DFT results

Q: What does GGA-PBE give for the (001) surface of Co3Al4 (C2/m) (13.5 Å film) (remark: doubtful: it includes the strain energy of another functional's geometry)?
A: The E_surf is 1.77 J/m².

Q: What does GGA-PBE give for a (001) slab of alpha-cristobalite silicon(IV) oxide (P4_12_12) (8.8 Å thick film)?
A: The ionisation energy is 8.07 eV.
In experiments on SiO2 (amorphous), the ionisation energy is 9.4 eV.

Task: estimate the GGA-PBE result for Cd2SeTe (R3m).
Answer: enthalpy of formation -0.53 eV/atom

Task: estimate the PET-MAD-S 1.6 (machine-learned potential) result for In4AlAs2Sb3 (Cm).
Answer: θD^el 219.9 K

Task: estimate the GGA-PBEsol result for a slab model of the (110) surface of zinc monoselenide (around 8 angstroms thick, outermost selenium swapped out for oxygen).
Answer: mean nearest-neighbour (NN) spacing 2.086 Å, thickness d from the bottommost to the topmost atom 4.645 Å and shortest interatomic distance between a substituted site and the remainder of the film 1.920 Å

Q: What does GGA-PBEsol give for a vanadium substitutional on Nb in niobium diphosphide (C2/m) (1 in every 12 substituted)?
A: The calculated highest occupied to lowest unoccupied eigenvalue gap is 0.000 eV.

Task: estimate the GGA-PBEsol result for a neutral vacant N site (next to 2 Hf and 4 Zr) in Hf3ZrN4 (hafnium zirconium nitride) (P4/mmm) (relative to the pure elements, supercell of 32 atoms).
Answer: E_f 3.34 eV

Q: What does LDA give for a free-standing 2D crystal of iron monoselenide (P4/nmm) (1-layer-thick film) (remark: doubtful: it includes the strain energy of another functional's geometry)?
A: The enthalpy of formation is -0.13 eV/atom.

Q: What does GGA-PBE give for CuPt-ordered GaAlAs2 (R3m)?
A: The a is 4.076 Å, the c lattice constant is 19.77 Å, the theoretical density is 4.319 g/cm^3, the mean nearest-neighbour (NN) spacing is 2.482 Å and the average nearest-neighbor distance around As (CN = 4) is 2.488 Å.

Q: What does PET-OMat-S (machine-learned potential) give for TaVP2 (tantalum vanadium phosphide) (Imm2)?
A: The cell volume per atom is 14.7 Å^3/atom.

Task: estimate the GGA-PBE result for InAlAsSb (R3m).
Answer: cell volume per atom 29.5 Å^3/atom

Q: What does r²SCAN give for copper monoxide (P4_2/mmc)?
A: The density of states within about 0.2 eV of the Fermi energy is 0.540 states/eV per atom and the average electron speed at the Fermi level is 3.051 10⁵ m/s.

Q: What does GGA-PBEsol give for Co2NiSi6 (cobalt nickel silicide) (Immm)?
A: The a is 3.761 Å, the b lattice parameter is 5.334 Å, the c lattice constant is 11.29 Å, the theoretical density is 5.058 g/cm^3, the mean nearest-neighbour (NN) spacing is 2.298 Å and the shortest interatomic contact is 2.293 Å.

Q: What does GGA-PBEsol give for a (110) slab of TiCrN2 (titanium chromium nitride) (P4/mmm) (8.3 Å thick film)?
A: The magnetic moment per atom is 0.66 μB/atom.

Task: estimate the GGA-PBEsol result for niobium(II) oxide (Pm-3m).
Answer: cell volume per atom 12.3 Å^3/atom
Measurements on it find a volume of 12.44 Å³/atom (diffraction).

Task: estimate the MEAM (force field) result for the Pt-Ni compound PtNi5 (C2/m) (remark: without LO-TO splitting).
Answer: ω_max(Γ) 284 cm-1

Q: What does vdW-DF give for Mg9Zn2CdO12 (C2/m) (remark: doubtful: it includes the strain energy of another functional's geometry)?
A: The enthalpy of formation is -2.67 eV/atom.

Q: What does GGA-PBEsol give for K5NaMnCl8 (potassium sodium manganese chloride) (Immm)?
A: The average nearest-neighbor distance around K (CN = 6) is 3.081 Å.

Q: What does PBE+D3(BJ) give for a neutral Sn interstitial in CdZnSnGeO6 (R3) (40-atom cell, from the pure elements) (remark: doubtful: it includes the strain energy of another functional's geometry)?
A: The E_f is 2.23 eV.

Task: estimate the GGA-PBEsol result for a Se substitutional on Cl in a sheet of Ge4P2BrCl (1 in every 4 substituted) (remark: doubtful).
Answer: M_tot per cell 0.338 μ_B and maximum local spin moment 0.030 μ_B

Q: What does PET-OMat-S (machine-learned potential) give for a (001) slab of Mg-Pb compound MgPb (C2/m) (16.1 Å thick film)?
A: The E_surf is 0.34 J/m².

Task: estimate the r²SCAN+D3(BJ) result for a neutral S vacancy (next to 2 Hf and 1 Zr) in HfZrS2Te2 (Pm) (24-atom cell, from the pure elements).
Answer: E_f 4.51 eV

Task: estimate the r²SCAN result for the (001) surface of B20 NiSi (P213) (8.9 Å film).
Answer: density of states within about 0.2 eV of the Fermi energy 0.277 states/eV per atom

Q: What does MACE-MPA-0 (machine-learned potential) give for Ni2AlAs (nickel aluminum arsenide) (Pmc2_1)?
A: The shear modulus (VRH average) is 44.37 GPa and the Hill-averaged Young's modulus is 118.5 GPa.

Q: What does GGA-PBEsol give for the Pt-Au-Ag compound Pt3AuAg (P-1)?
A: The theoretical density is 18.88 g/cm^3, the mean nearest-neighbour (NN) spacing is 2.750 Å, the a is 4.915 Å, the b lattice parameter is 5.583 Å, the c lattice constant is 6.262 Å and the average nearest-neighbor distance around Au (CN = 12) is 2.813 Å.

Task: estimate the WC result for a free-standing 2D crystal of Pb2SeS.
Answer: average electron effective mass 0.14 m_0

Task: estimate the GGA-PBE result for a (100) slab of CoNiGeSi (P2_1) (4.6 Å thick film).
Answer: mean nearest-neighbour (NN) spacing 2.359 Å, film thickness measured between the outermost atomic centers 3.138 Å and shortest interatomic contact 2.300 Å

Q: What does r²SCAN give for a neutral As-on-P antisite (site 6 of 6) in Al5InGa2P6As2 (P1) (32-atom cell)?
A: The calculated maximum gap around the Fermi energy is 1.842 eV and the calculated highest occupied to lowest unoccupied eigenvalue gap is 1.842 eV.

Q: What does GGA-PBEsol give for the (001) surface of CrB-type NbB (Cmcm) (6.3 Å film)?
A: The WF is 3.61 eV.
In experiments on NbB (Cmcm), the work function is 3.61 eV (298 K).

Q: What does LDA give for a Cl substitutional on Se in Hf2SeTe3 (P3m1) (1 in every 4 substituted)?
A: The density of states within about 0.4 eV of the Fermi energy is 0.481 states/eV per atom.

Task: estimate the GGA-PBE result for a slab model of the (001) surface of nickel (around 9 angstroms thick, outermost nickel swapped out for iron).
Answer: density of states within about 0.2 eV of the Fermi energy 1.222 states/eV per atom, spin polarization near the Fermi level -69.91 % and maximum local spin moment 2.824 μ_B

Q: What does r²SCAN give for a slab model of the (100) surface of moly disilicide (film thickness ~8 Å)?
A: The WF is 4.84 eV.